Calculated properties

Calculations on rhombohedral Ni₂ScAsO₆ (R3) with r2SCAN+U yield a volume of 10.1 Å³/atom.

With r²SCAN, we obtain for LaPdZn (P-62m) a volume of 21.8 Å³/atom.

Calculations on orthorhombic Ba₃Pt₂Au (Cmmm) with r²SCAN yield a volume of 29.0 Å³/atom.

Measurements on C2H14Mn2N2O10P2 (P1) find a volume of 8.48 Å³/atom (294 K, diffraction). Calculations on triclinic C₂H₁₄Mn₂N₂O₁₀P₂ (P1) with r2SCAN+U+rVV10 yield a volume of 8.5 Å³/atom.